| Crystal | Symmetry | System | Method | Remark | Result | lab value |
|---|---|---|---|---|---|---|
| Hf5SiN8 | R-3m, No. 166 | - | vdW-DF-cx | - | enthalpy of formation -1.56 eV per atom | - |
| InTe | Immm, No. 71 | - | PBEsol | - | calculated density 6.932 g cm⁻³; mean nearest-neighbor separation 2.913 Å; cell parameter a 4.367 Å; unit cell dimension b 4.422 Å; unit cell dimension c 12.03 Å; avg. NN distance at the Te site (3 neighbors) 3.047 Å | InTe (I4/mcm): density = 6.29 g/cm³ (298 K) |
| TaW | Cmmm, No. 65 | under uniaxial strain of -3% in the [100] direction | PBEsol | - | average volume per atom 16.4 Å^3/atom | - |
| wurtzite CdS | P63mc | -1.6% uniaxial strain along [11-20] | PBE0 | - | computed direct gap Eg,dir 2.682 eV | unstrained CdS (P63mc): band gap = 2.4 eV (295 K) |
| wurtzite GaN | P63mc | - | PBE | - | min. optical phonon freq. at Γ (imag. as negative) 137.6 cm⁻¹; orientationally averaged electronic relative permittivity εr,∞ 5.984; directionally averaged long-wavelength refractive index 2.446 | electronic permittivity = 5.35 (wurtzite, high-frequency), refractive index = 2.4 (hexagonal) |
| GeSc2SeTe3 | Imm2, No. 44 | at 0.5 GPa | PET-OMAD-S (machine-learned potential) | - | average volume per atom 26.6 Å^3/atom | - |
| TiSiO4 | Cmmm | +2% biaxial strain in the (001) plane, other dimensions held | PBE | doubtful | min. optical phonon freq. at Γ (imag. as negative) -116.2 cm⁻¹; orientationally averaged electronic relative permittivity εr,∞ 5.821 | - |
| Ti2MoNbRu4 | Pmmm, No. 47 | - | PBE | - | average volume per atom 15.0 Å^3/atom | - |
| Sn3SSe5 | R3 | -1.5% biaxial strain in the (0001) plane | LAK | - | conduction-band effective mass 0.33 m_0 | - |
| CaCdAsI | Pmm2 | +3% uniaxial strain along [001] | HSE06@PBE | - | computed direct gap Eg,dir 2.004 eV | - |
| CoNi7Ge4Si4 | Pm, No. 6 | +2% isotropic strain within the (010) plane | SevenNet-0 (machine-learned potential) | - | average volume per atom 12.9 Å^3/atom | - |
| Sn2S3Se | P3m1 | +1.5% biaxial strain in the (0001) plane, other dimensions held | HSE06@PBE | - | computed Eg 1.31 eV | - |
| TiWO5 | Pmc21, No. 26 | - | LAK | - | computed Eg 2.76 eV | - |
| Ge3Sc2Se3Te3 | C2/m, No. 12 | - | MACE-MPA-0 (machine-learned potential) | - | average volume per atom 26.1 Å^3/atom | - |
| NaDyCrO4 | Cmme | - | PBE+U | - | average volume per atom 12.3 Å^3/atom | - |
| ScN | P63mc, No. 186 | using the GaN cell parameters | PBE | - | εs 11.3 | ScN (Fm-3m): static permittivity = 29.5 (film, spectroscopic ellipsometry) |
| GeBiSbTe4 | C2/m | -1% biaxial strain in the (010) plane | PBEsol | - | average volume per atom 29.3 Å^3/atom | - |
| rutile GeO2 | P42/mnm, No. 136 | under uniaxial strain of -1.6% in the [100] direction | PBE | without LO-TO splitting | ω_max(Γ) 794 cm⁻¹ | unstrained GeO2 (rutile, P42/mnm): highest zone-centre phonon = 870 cm⁻¹ (single crystal, nonpolarized backscattering Raman) |
| InAlSe3 | R32, No. 155 | - | MACE-MPA-0+D3(BJ) (machine-learned potential) | - | enthalpy of formation -0.63 eV per atom | - |
| WSnSe4 | Pmn21 | at 4 GPa | r²SCAN | - | density of states within about 0.4 eV of the Fermi energy 0.399 states/eV per atom | - |
| Sr2RhO4 | I4/mmm | - | r²SCAN | - | density of states within about 0.2 eV of the Fermi energy 0.298 states/eV per atom; DOS spin polarization near EF -86.23 %; largest on-site spin moment 0.702 μ_B | - |
| WZrSi2 | Pmc21, No. 26 | - | LAK | - | density of states within about 0.2 eV of the Fermi energy 0.498 states/eV per atom | - |
| ZrSnS4 | - | two-dimensional crystal, uniaxial ΔL/L0 = -1% along the in-plane direction orthogonal to a shortest lattice vector | PBE | - | lateral strain ε_lat (in-plane) 0.205 % | - |
| Co2Ni3Cu2 | Cm, No. 8 | under uniaxial strain of -0.8% in the [001] direction | PBEsol | - | density of states within about 0.2 eV of the Fermi energy 1.105 states/eV per atom; DOS spin polarization near EF -68.00 %; largest on-site spin moment 1.663 μ_B; E_strain 0.368 meV per atom; σ (uniaxial, tension positive) -1.401 GPa | - |
| gray Se | - | - | r2SCAN+D3(BJ) | - | computed direct gap Eg,dir 1.283 eV | smallest direct gap = 1.95 eV (at an unstated temperature) |
| In2Al2NAs3 | Pm, No. 6 | - | WC | - | average volume per atom 21.5 Å^3/atom | - |
| SnCdO2 | P4mm | - | PBE+D3(BJ) | - | computed direct gap Eg,dir 1.119 eV | - |
| Pd3NiSi8 | Pmmm | - | PBE | - | calculated density 5.329 g cm⁻³; mean nearest-neighbor separation 2.431 Å; cell parameter a 3.973 Å; unit cell dimension b 5.869 Å; unit cell dimension c 8.055 Å; avg. NN distance at the Pd site (8 neighbors) 2.516 Å | - |
| MoReSe3Te | P3m1, No. 156 | at 6 GPa | rev-vdW-DF2 | - | relative change in volume ΔV/V0 -10.14 % | - |
| BaCO3 | P63/mmc, No. 194 | - | PBE | - | enthalpy of formation -2.16 eV per atom | BaCO3 (orthorhombic, Pnma): formation enthalpy = -1201 kJ/mol |
| BaSr2Ru3O9 | P4/mmm, No. 123 | -1.6% isotropic strain within the (100) plane | MACE-MPA-0 (machine-learned potential) | - | average volume per atom 12.7 Å^3/atom | - |
| ordered HfS1.25Se0.25Te0.5 | P3m1, No. 156 | - | LDA | - | computed Eg 0.00 eV | - |